compound; space group; case; functional; remark; highest Γ-point phonon frequency [1/cm]; expt.
WCrO6; P4/mmm; -; MACE-MPA-0 (machine-learned potential); without LO-TO splitting; 701; -
CuAu-ordered In0.5Ga0.5Sb; #115; +2% [110] uniaxial strain; PET-OMat-S (machine-learned potential); without LO-TO splitting; 188; -
La1 Nb1 O4; #115; -; GGA-PBE; without LO-TO splitting; 612; La1 Nb1 O4 (C2/c): highest zone-centre phonon 803 cm⁻¹ (at room temperature, by Raman spectroscopy, on a polycrystal)
In3Al3PAs5; P3m1; -; PET-OMAD-S (machine-learned potential); without LO-TO splitting; 418; -
β-NiZn; #221; -; PET-OMat-S (machine-learned potential); without LO-TO splitting; 238; -
GeSc2Te4; I-4m2; -; PET-OMAD-S (machine-learned potential); without LO-TO splitting; 216; -
InBN2; P-62m; -; rev-vdW-DF2; without LO-TO splitting; 1384; -
ordered AlAs0.5Sb0.5; #160; -; PET-OMAD-S (machine-learned potential); without LO-TO splitting; 350; -
MnRu2Ge; Fm-3m; -; GGA-PBEsol; "not the ground state; without LO-TO splitting"; 255; -
Mo2 Si6 W1; #21; -; r²SCAN; without LO-TO splitting; 423; -
TaRuCoAl; P4mm; +1.5% biaxial strain in the (001) plane; r²SCAN; without LO-TO splitting; 380; -
K2NiF4-type Ba2SnO4; -; under biaxial strain of -3.6% in the (001) plane, other dimensions fixed; CHGNet 0.3.0+D3(BJ) (machine-learned potential); without LO-TO splitting; 691; -
TiHfO4; F-43m; -; GGA-PBEsol; without LO-TO splitting; 991; -
Sc5YN6; C2/m; -; PET-MAD-S 1.6 (machine-learned potential); without LO-TO splitting; 652; -
C; -; sheet, +1% uniaxial strain in its plane, at right angles to a shortest lattice vector, other dimensions held; GGA-PBE; "doubtful: the k-mesh, or the interpolation on it, may be too coarse; without LO-TO splitting"; 1561; -
ordered GaSb0.5As0.5; #156; -; PBE+D3(BJ); without LO-TO splitting; 250; -
C1 Hf5 N4; #166; -; SevenNet-0 (machine-learned potential); without LO-TO splitting; 539; -
hexagonal MoSi2; -; under biaxial strain of +3% in the (0001) plane, other dimensions fixed; GGA-PBE; without LO-TO splitting; 385; unstrained MoSi2 (I4/mmm): highest zone-centre phonon 440 cm⁻¹ (Raman scattering)
Ba1 O6 Sr1 Zr2; #25; -; MACE-MPA-0 (machine-learned potential); without LO-TO splitting; 746; -
InGaPAs; P3m1; at 2 GPa; GFN1-xTB (tight binding); without LO-TO splitting; 334; -
O6 Pb1 Sr1 Ti2; #38; -; GGA-PBEsol; without LO-TO splitting; 720; -
Mo1 Nb1 S8 W2; #187; -; GFN1-xTB (tight binding); "doubtful: it relaxed to a cell whose proportions differ from the given one's by over 8%; without LO-TO splitting"; 441; -
Co1 Li2 Mn1 P2; #115; under biaxial strain of +0.5% in the (001) plane; GGA-PBEsol; without LO-TO splitting; 423; -
Co2 P1; #225; with the lattice vectors of Ir2P; PET-OMat-S (machine-learned potential); without LO-TO splitting; 227; -
ordered W0.25Mo0.75S2; #8; -; PET-OMat-S+D3(BJ) (machine-learned potential); without LO-TO splitting; 461; -
rorisite (CaFCl); P4/nmm; -; MACE-MPA-0 (machine-learned potential); without LO-TO splitting; 329; -
AgPb; Pm-3m; -; GGA-PBEsol; without LO-TO splitting; 83; -
O2 Pb1 Sn1; #129; under biaxial strain of +1.6% in the (001) plane, other dimensions fixed; PET-OMAD-S+D3(BJ) (machine-learned potential); without LO-TO splitting; 475; -
B1 KBr; -; -; GGA-PBEsol; without LO-TO splitting; 112; KBr (Fm-3m): highest zone-centre phonon 115 cm⁻¹ (film, far-infrared transmission)
Ga3 S1 Se2; #8; -; PET-OMat-S+D3(BJ) (machine-learned potential); without LO-TO splitting; 329; -
B5 Ga1 N3 P3; #38; -; PET-OMat-S+D3(BJ) (machine-learned potential); without LO-TO splitting; 1561; -
O6 Pb1 Sn1 Sr2; #123; -; MACE-MPA-0 (machine-learned potential); without LO-TO splitting; 678; -